Calculated properties

Crystal, Symmetry, System, experimental value, Functional, Remark, Result
AuAg4CuSn4, Pm, +2% biaxial strain in the (001) plane, -, DFT-PBEsol, -, lattice parameter along the a axis 6.040 angstrom; unit cell dimension b 4.715 angstrom; c 7.404 angstrom; mass per unit volume 9.255 g/cc; nearest-neighbor distance averaged over all atoms 2.769 angstrom; shortest Au–neighbor distance in the first coordination shell 2.738 angstrom
ZrPt2In, Fm-3m, -, -, DFT-r2SCAN, -, lattice parameter along the a axis 6.614 angstrom; mass per unit volume 13.69 g/cc; nearest-neighbor distance averaged over all atoms 2.864 angstrom
UCr4C4, I4/m, -, "a = 7.936, c = 3.075 Å (X-ray diffraction)", DFT-PBEsol, -, lattice parameter along the a axis 7.864 angstrom; c 2.971 angstrom; mass per unit volume 8.931 g/cc; nearest-neighbor distance averaged over all atoms 1.982 angstrom
barium carbonate (BaCO3), R32, -, "BaCO3 (witherite, Pnma): density = 4.3 g/cm³", DFT-HSE06, -, lattice parameter along the a axis 5.379 angstrom; c 10.20 angstrom; mass per unit volume 3.846 g/cc; nearest-neighbor distance averaged over all atoms 1.569 angstrom
PtFe4Ni3, C2, +1.5% uniaxial strain along [100], -, DFT-PBEsol, -, lattice parameter along the a axis 5.144 angstrom; unit cell dimension b 10.15 angstrom; c 4.362 angstrom; mass per unit volume 10.66 g/cc; nearest-neighbor distance averaged over all atoms 2.461 angstrom; shortest Pt–neighbor distance in the first coordination shell 2.543 angstrom
Sn3Zr2SSe9, P3m1, -, -, HSE06+D3, -, lattice parameter along the a axis 3.781 angstrom; c 31.50 angstrom; mass per unit volume 5.457 g/cc; nearest-neighbor distance averaged over all atoms 2.675 angstrom; shortest Zr–neighbor distance in the first coordination shell 2.684 angstrom; largest Zr–ligand distance in the first coordination shell 2.686 angstrom
YFeIn, C2/m, 6 GPa, -, DFT-PBEsol, -, lattice parameter along the a axis 12.64 angstrom; unit cell dimension b 3.745 angstrom; c 4.985 angstrom; mass per unit volume 7.508 g/cc; nearest-neighbor distance averaged over all atoms 2.480 angstrom; shortest In–neighbor distance in the first coordination shell 2.649 angstrom
Zr3Pd2NiAl3, P-62m, -1% uniaxial strain parallel to [11-20], -, DFT-r2SCAN, -, lattice parameter along the a axis 7.048 angstrom; c 3.576 angstrom; mass per unit volume 6.781 g/cc; nearest-neighbor distance averaged over all atoms 2.631 angstrom; shortest Ni–neighbor distance in the first coordination shell 2.461 angstrom; largest Ni–ligand distance in the first coordination shell 2.468 angstrom
In6AlAs6P, R3m, -, -, DFT-HSE06, -, lattice parameter along the a axis 4.248 angstrom; c 72.86 angstrom; mass per unit volume 5.234 g/cc; nearest-neighbor distance averaged over all atoms 2.574 angstrom; shortest As–neighbor distance in the first coordination shell 2.555 angstrom; largest As–ligand distance in the first coordination shell 2.649 angstrom
Mo2WCo3AlGe2, Pm, -, -, DFT-r2SCAN, -, lattice parameter along the a axis 6.179 angstrom; unit cell dimension b 3.591 angstrom; c 6.185 angstrom; mass per unit volume 10.11 g/cc; nearest-neighbor distance averaged over all atoms 2.423 angstrom; angle between the a and c axes of the conventional cell 119.8 °
RbScGaF7, Amm2, -1.2% uniaxial strain parallel to [001], -, DFT-HSE06, -, lattice parameter along the a axis 3.992 angstrom; unit cell dimension b 6.392 angstrom; c 10.63 angstrom; mass per unit volume 4.079 g/cc; nearest-neighbor distance averaged over all atoms 2.082 angstrom; shortest Rb–neighbor distance in the first coordination shell 2.808 angstrom
2H beta-CuCNS, -, -, "a = 3.856, c = 10.97 Å (β, 2H, single crystal, X-ray diffraction); CuCNS (phase not stated): density = 2843 kg/m³ (298 K)", DFT-r2SCAN, -, lattice parameter along the a axis 3.785 angstrom; c 10.92 angstrom; mass per unit volume 2.981 g/cc; nearest-neighbor distance averaged over all atoms 1.469 angstrom
FeIr4, C2/m, "biaxial ε_∥ = -3%, (001) plane", -, DFT-PBEsol, -, lattice parameter along the a axis 8.188 angstrom; unit cell dimension b 3.675 angstrom; c 5.915 angstrom; mass per unit volume 21.06 g/cc; nearest-neighbor distance averaged over all atoms 2.584 angstrom; shortest Fe–neighbor distance in the first coordination shell 2.577 angstrom
Sr2Mn3Bi2O2, I4/mmm, non-spin-polarized, Sr2Mn3Bi2O2 (I4/mmm): a = 4.28 Å, DFT-PBEsol, -, lattice parameter along the a axis 3.730 angstrom; c 23.73 angstrom; mass per unit volume 7.946 g/cc; nearest-neighbor distance averaged over all atoms 2.361 angstrom
Hf2VS6, R-3, 2 GPa, -, r2SCAN+D3(BJ), -, lattice parameter along the a axis 6.040 angstrom; c 16.72 angstrom; mass per unit volume 5.659 g/cc; nearest-neighbor distance averaged over all atoms 2.422 angstrom; shortest Hf–neighbor distance in the first coordination shell 2.506 angstrom; largest Hf–ligand distance in the first coordination shell 2.507 angstrom
Ni3Co3Ga2, Pmmm, "biaxial ε_∥ = +3.6%, (001) plane", -, DFT-PBEsol, -, lattice parameter along the a axis 3.585 angstrom; unit cell dimension b 3.742 angstrom; c 6.724 angstrom; mass per unit volume 9.063 g/cc; nearest-neighbor distance averaged over all atoms 2.447 angstrom; shortest Ga–neighbor distance in the first coordination shell 2.450 angstrom
tin ditelluride (SnTe2), P6_3mc, +1.5% uniaxial strain parallel to [0001], -, r2SCAN+D3(BJ), -, lattice parameter along the a axis 4.141 angstrom; c 12.93 angstrom; mass per unit volume 6.469 g/cc; nearest-neighbor distance averaged over all atoms 2.961 angstrom; shortest Sn–neighbor distance in the first coordination shell 2.958 angstrom; largest Sn–ligand distance in the first coordination shell 2.968 angstrom
PdAu5Cu4, Cmmm, -, -, DFT-r2SCAN, -, lattice parameter along the a axis 4.010 angstrom; unit cell dimension b 18.53 angstrom; c 4.003 angstrom; mass per unit volume 15.03 g/cc; nearest-neighbor distance averaged over all atoms 2.663 angstrom
LaAuSbBi, Pmm2, -2% uniaxial strain parallel to [001], -, DFT-r2SCAN, -, lattice parameter along the a axis 4.593 angstrom; unit cell dimension b 4.596 angstrom; c 10.31 angstrom; mass per unit volume 10.17 g/cc; nearest-neighbor distance averaged over all atoms 3.084 angstrom; shortest Bi–neighbor distance in the first coordination shell 2.974 angstrom
CoPdNi2Si4, Pm, "biaxial ε_∥ = +1.5%, (001) plane", -, DFT-r2SCAN, -, lattice parameter along the a axis 5.371 angstrom; unit cell dimension b 3.308 angstrom; c 5.727 angstrom; mass per unit volume 6.448 g/cc; nearest-neighbor distance averaged over all atoms 2.295 angstrom; shortest Si–neighbor distance in the first coordination shell 2.238 angstrom
Al2Se3, Pna21, +0.8% uniaxial strain along [100], unstrained Al2Se3 (α): density = 3.91 g/cm³, DFT-r2SCAN, -, lattice parameter along the a axis 6.617 angstrom; unit cell dimension b 10.99 angstrom; c 12.18 angstrom; mass per unit volume 4.364 g/cc; nearest-neighbor distance averaged over all atoms 2.413 angstrom; shortest Se–neighbor distance in the first coordination shell 2.363 angstrom
CdZn4S2Se3, R3m, "biaxial ε_∥ = -1.2%, (0001) plane", -, DFT-HSE06, -, lattice parameter along the a axis 3.965 angstrom; c 49.69 angstrom; mass per unit volume 4.970 g/cc; nearest-neighbor distance averaged over all atoms 2.405 angstrom; shortest Zn–neighbor distance in the first coordination shell 2.336 angstrom; largest Zn–ligand distance in the first coordination shell 2.463 angstrom
carbon disulfide (CS2), Pnma, 2 GPa, CS2 (Cmce) at ambient pressure: density = 1.554 g/cm³, HSE06+D3, -, lattice parameter along the a axis 8.300 angstrom; unit cell dimension b 6.202 angstrom; c 5.373 angstrom; mass per unit volume 1.829 g/cc; nearest-neighbor distance averaged over all atoms 1.539 angstrom; shortest S–neighbor distance in the first coordination shell 1.539 angstrom
Hf4Pt2In5, P2/m, "biaxial ε_∥ = -2.25%, (001) plane", -, DFT-r2SCAN, -, lattice parameter along the a axis 7.386 angstrom; unit cell dimension b 3.231 angstrom; c 9.474 angstrom; mass per unit volume 12.36 g/cc; nearest-neighbor distance averaged over all atoms 2.801 angstrom; shortest In–neighbor distance in the first coordination shell 2.847 angstrom
Hf3PtS2Se6, P2/m, -, -, HSE06+D3, -, lattice parameter along the a axis 6.300 angstrom; unit cell dimension b 3.681 angstrom; c 12.38 angstrom; mass per unit volume 7.340 g/cc; nearest-neighbor distance averaged over all atoms 2.562 angstrom; angle between the a and c axes of the conventional cell 90.91 °
orthorhombic silicon diselenide, -, "biaxial ε_∥ = +3%, (001) plane", "SiSe2 (Ibam): a = 5.998, b = 9.669, c = 5.851 Å (diffraction, on the paper's own axes); unstrained SiSe2 (Ibam): density = 3.65 g/cm³", r2SCAN+D3(BJ), -, lattice parameter along the a axis 6.122 angstrom; unit cell dimension b 9.958 angstrom; c 5.834 angstrom; mass per unit volume 3.474 g/cc; nearest-neighbor distance averaged over all atoms 2.282 angstrom; shortest Si–neighbor distance in the first coordination shell 2.282 angstrom
germanium tetrafluoride (GeF4), I-43m, -, a = 5.485 Å (diffraction), HSE06+D3, doubtful: two programs disagree under rev-vdW-DF2, lattice parameter along the a axis 5.473 angstrom; nearest-neighbor distance averaged over all atoms 1.690 angstrom
C20H10N4S2, P-1, 1 GPa, -, r2SCAN+D3(BJ), -, lattice parameter along the a axis 3.655 angstrom; unit cell dimension b 6.937 angstrom; c 14.79 angstrom; mass per unit volume 1.650 g/cc; nearest-neighbor distance averaged over all atoms 1.200 angstrom; shortest H–neighbor distance in the first coordination shell 1.024 angstrom
KrF3, P2_1/c, 1 GPa, -, r2SCAN+D3(BJ), -, lattice parameter along the a axis 5.977 angstrom; unit cell dimension b 7.011 angstrom; c 5.861 angstrom; mass per unit volume 3.809 g/cc; nearest-neighbor distance averaged over all atoms 1.879 angstrom; shortest F–neighbor distance in the first coordination shell 1.866 angstrom
Sr4Mg4Ga3Sn, Pm, -, -, DFT-r2SCAN, -, lattice parameter along the a axis 8.042 angstrom; unit cell dimension b 4.788 angstrom; c 8.690 angstrom; mass per unit volume 3.849 g/cc; nearest-neighbor distance averaged over all atoms 3.045 angstrom; angle between the a and c axes of the conventional cell 90.59 °
B-tantalum pentoxide, -, +0.75% uniaxial strain parallel to [100], "Ta2O5 (C2/c): a = 12.785, b = 4.854, c = 5.528 Å (X-ray powder diffraction, on the paper's own axes); unstrained Ta2O5 (phase not stated): density = 8.2 g/cm³ (given as specific gravity)", DFT-HSE06, -, lattice parameter along the a axis 12.92 angstrom; unit cell dimension b 4.864 angstrom; c 5.528 angstrom; mass per unit volume 8.697 g/cc; nearest-neighbor distance averaged over all atoms 1.893 angstrom; shortest Ta–neighbor distance in the first coordination shell 1.837 angstrom
C5H4N2O3Se2, P-1, -, -, HSE06+D3, -, lattice parameter along the a axis 5.982 angstrom; unit cell dimension b 7.538 angstrom; c 9.433 angstrom; mass per unit volume 2.561 g/cc; nearest-neighbor distance averaged over all atoms 1.248 angstrom